compound  space group  case  theory  remark  atomic volume [Å^3/atom]  observed
W2SSe3  P3m1  -  SevenNet-l3i5+D3(BJ) (machine-learned potential)  -  19.3  -
BaTiO$_{3}$ (barium titanium oxide)  Amm2  +4.5% uniaxial strain parallel to [100]  MACE-MPA-0 (machine-learned potential)  -  13.6  unstrained BaTiO3 (Amm2): volume = 12.87 Å³/atom (diffraction)
ZnO (zinc oxide)  P4$_{2}$/mnm  -  DFT (LDA)  -  12.0  ZnO (P63mc): volume = 11.90 Å³/atom (293 K, diffraction)
Tl$_{2}$Ga$_{2}$Se$_{3}$Te  P3m1  +2.4% uniaxial strain parallel to [11$\bar{2}$0]  PBE+D3(BJ)  -  28.9  -
Rb$_{2}$PdF$_{6}$ (rubidium palladium fluoride)  Fm$\bar{3}$m  (001) biaxial strain, ε = -1%  rev-vdW-DF2  -  17.4  unstrained Rb2PdF6 (Fm-3m): volume = 17.48 Å³/atom (diffraction)
LaTaO4  Cmmm  -  DFT (PBE)  -  15.0  LaTaO4 (Cmc21): volume = 13.70 Å³/atom (diffraction)
InAlSb2  P-4m2  -  DFT (PBE)  -  33.3  -
SnSiO$_{4}$  P2  -4.5% uniaxial strain parallel to [010]  rigid-ion Morse (force field)  -  14.2  -
Ag$_{2}$MnSi (silver manganese silicide)  Fm$\bar{3}$m  -  DFT (r2SCAN)  -  16.1  -
BaSrNb2O6  Fm-3m  -1.5% biaxial strain in the (001) plane  DFT (PBE)  -  13.4  -
Ti$_{2}$MoVSi$_{4}$ (titanium molybdenum vanadium silicide)  Pmm2  (010) biaxial strain, ε = -1.5%  PET-OMAD-S (machine-learned potential)  -  13.8  -
beta-Mg3As2  P-3m1  -2% biaxial strain in the (10-10) plane  PET-MAD-S 1.6+D3(BJ) (machine-learned potential)  -  20.2  unstrained Mg3As2 (Pn-3m): volume = 22.70 Å³/atom (diffraction)
HfZr$_{3}$O$_{8}$ (hafnium zirconium oxide)  Immm  -  SevenNet-l3i5+D3(BJ) (machine-learned potential)  -  13.0  -
Sr$_{2}$MgGe$_{2}$O$_{7}$ melilite  -  -  SevenNet-0 (machine-learned potential)  -  15.3  -
AlInGa2O6  No. 164  -  SevenNet-l3i5 (machine-learned potential)  -  11.0  -
Sn$_{2}$FeNbO$_{6}$ (tin iron niobium oxide)  P4/mmm  -  WC  doubtful  12.4  -
HfZrCrN$_{3}$ (hafnium zirconium chromium nitride)  Imm2  under 2 GPa pressure  DFT (PBEsol)  doubtful  10.6  -
InBP$_{2}$  R3m  -  PET-MAD-S 1.6 (machine-learned potential)  -  18.2  -
Sn5Ge3Pb2  Cm  -  DFT (PBE)  -  33.7  -
AlCu intermetallic  P3m1  -  MACE-MPA-0 (machine-learned potential)  -  13.7  AlCu (C2/m): volume = 14.03 Å³/atom (diffraction)
NiAs-type MoN  P63/mmc  at 10 GPa  DFT (PBE)  -  9.8  MoN (P63mc) at ambient pressure: volume = 10.01 Å³/atom (diffraction)
B$_{3}$PAs$_{2}$  Imm2  -  DFT (r2SCAN)  -  13.0  -
ZrIr$_{2}$ intermetallic  Fd$\bar{3}$m  -  WC  -  16.6  volume = 16.61 Å³/atom (diffraction)
LaLi$_{2}$In intermetallic  Fm$\bar{3}$m  under 2 GPa pressure  PET-OMat-S (machine-learned potential)  -  21.5  -